DFT results

| crystal | symmetry | system | functional | remark | result | experimental value |
|---|---|---|---|---|---|---|
| Nb12CdSb3 | #202 | - | r2SCAN | - | formation energy -0.21 eV/atom | - |
| NaN3H | #1 | - | HSEsol | - | average volume per atom 12.6 A^3/atom | - |
| Ag2Au3 | #83 | (121) face | r2SCAN | - | work function 4.85 eV | - |
| AlMo(BO3)2 | R-3 | - | r2SCAN+U | - | formation energy -2.72 eV/atom | - |
| SrHg3Ti4O12 | #146 | - | HSEsol | - | average volume per atom 11.1 A^3/atom | - |
| YReC2 | P63/mmc | - | r2SCAN | - | shear modulus G 160 GPa; Young's modulus (Y) 398 GPa | - |
| Fe2WO6 | #136 | - | r2SCAN+U | - | wavenumber of the lowest optical phonon at the Γ point 44 1/cm | - |
| ZnGa2SnP4 | #111 | - | r2SCAN | - | formation energy -0.39 eV/atom | - |
| AgCuF4 | #2 | - | r2SCAN+U | - | average volume per atom 13.2 A^3/atom | - |
| Pt2US4 | #88 | - | r2SCAN | - | formation energy -1.05 eV/atom | - |
| Pd5P8S2 | #14 | carriers: electrons | HSE06 with spin-orbit coupling where it matters | - | conduction-band effective mass 0.54 m0 | - |
| TiWO4 | C2/m | (11-1) surface | r2SCAN+rVV10 | - | work function 4.16 eV | - |
| ZnAl2SnP4 | #82 | temperature: 300, mass of: Al, mass: 69.7 | Boltzmann equation in r2SCAN+rVV10, with Al's mass set to 69.7 | - | orientation-averaged phonon thermal conductivity at 300 K from the Boltzmann transport equation using r²SCAN and a modified mass for one element 44.09 W m⁻¹ K⁻¹; largest principal value of the r2SCAN BTE lattice thermal conductivity tensor at 300 K with the mass of one element artificially altered 44.83 W m⁻¹ K⁻¹; smallest principal component of the lattice thermal conductivity tensor at 300 K from the Boltzmann transport equation with r²SCAN and a modified mass for one element 42.61 W m⁻¹ K⁻¹; κ_lat anisotropy ratio (max/min) at 300 K from the r2SCAN phonon BTE with mass substitution on a single element 1.05; isotopically pure average lattice thermal conductivity at 300 K (r2SCAN, BTE, one element's mass changed) 48.99 W m⁻¹ K⁻¹; average phonon linewidth-to-frequency ratio at 300 K from the r2SCAN Boltzmann transport equation with the mass of one element modified 0.51 % | - |
| ordered GeTe0.5Se0.5 | #160 | temperature: 900, bands: hse06, carriers: electrons, doping: 19 | strained cells' stresses (r2SCAN+rVV10) | - | longitudinal modulus CL as entered in AMSET 74 GPa | - |
| CsCuPTeSe2 | P21/c | - | r2SCAN | - | average volume per atom 31.0 A^3/atom | - |
| ordered Sn0.75Ge0.25O | #146 | (10-11) face | r2SCAN+rVV10 | may be polar | E_surf 0.60 J m⁻² | - |
| ordered In0.5Al0.5Te | #122 | - | r2SCAN+rVV10 | - | net spin moment 0.00 μB per atom | - |
| Sb8O8BrCl3F4 | P1 | gap: G0W0, wavelength: 193, period: 100, width: 30, height: 150 | r2SCAN+rVV10 with the gap of G₀W₀@r2SCAN, with independent particles | - | index of refraction of the film at 193 nm 2.56; k (film, λ = 193 nm) 0.99 | - |
| AgCuHgZnBr6 | C2 | - | r2SCAN+rVV10 | - | density ρ 5.59 g/cm3; formation energy with respect to competing phases 26 meV/atom; crystal binding energy relative to isolated atoms 2.46 eV/atom | - |
| MgAl3GeN5 | C2221 | - | r2SCAN | without LO-TO splitting | highest Γ-point phonon frequency 845 1/cm | - |
| LiHf2S4 | #227 | - | r2SCAN | - | shear modulus G 24 GPa; Young's modulus (Y) 64 GPa | - |
| CoPdH2 | #12 | - | r2SCAN | - | net spin moment 0.00 μB per atom | - |
| ordered Mg0.5Hg0.25Zn0.25Sb | #7 | temperature: 600, bands: hse06, carriers: electrons, doping: 19 | strained cells' levels (r2SCAN, without spin-orbit coupling) | - | conduction-band deformation potential 1.0 eV | - |
| Bi6SeO12 | #148 | - | r2SCAN | - | shear modulus G 18 GPa; Young's modulus (Y) 49 GPa | - |
| Cu2Ge3As2Te2 | Imm2 | - | r2SCAN+rVV10 | - | average volume per atom 23.9 A^3/atom | - |
| Mg4NiO5 | C2/m | temperature: 300 | r2SCAN+U | without scattering by spins | largest eigenvalue of κ_lat (r2SCAN+U, phonon BTE, T = 300 K) 31.61 W m⁻¹ K⁻¹; average lattice thermal conductivity of the isotopically pure crystal at 300 K (BTE, r2SCAN+U) 26.63 W m⁻¹ K⁻¹; r2SCAN+U phonon thermal conductivity in the a direction at 300 K from Boltzmann transport theory 24.36 W m⁻¹ K⁻¹; lattice contribution to the thermal conductivity along b at 300 K (Peierls–Boltzmann equation, r2SCAN with a Hubbard U correction) 31.61 W m⁻¹ K⁻¹; r²SCAN+U Boltzmann transport lattice thermal conductivity κ_lat along [001] at 300 K 22.15 W m⁻¹ K⁻¹ | - |
| CdZnInOF5 | #65 | - | HSE06 | - | calculated minimum direct band gap 3.76 eV | - |
| monoclinic ZrO2 | P21/c | - | first-order quasi-harmonic phonons in HSE06 (with r2SCAN's k-mesh correction) | - | HSE06 volume at 300 K including vibrational effects 11.81 A^3/atom; proportion of the positive thermal expansion contribution cancelled by negative-Grüneisen phonons at 300 K in HSE06 0.00 % | volume = 11.70 Å³/atom (diffraction) |
| LaNiC2 | Amm2 | - | r2SCAN | - | net spin moment 0.00 μB per atom | - |
| SrCu2InSn | P4/nmm | - | r2SCAN | - | density ρ 6.72 g/cm3; formation energy with respect to competing phases 125 meV/atom; crystal binding energy relative to isolated atoms 3.30 eV/atom; DOS(EF) 0.43 per eV per atom | - |
| Cs2Cd5SnSe8 | C2/c | - | r2SCAN | - | shear modulus G 11 GPa; Young's modulus (Y) 28 GPa | - |
| cubic Laves phase HfCo2 | - | - | r2SCAN, at 300 K with vibrations | - | vibrationally corrected r²SCAN volume at 300 K 13.75 A^3/atom | volume = 13.68 Å³/atom (diffraction) |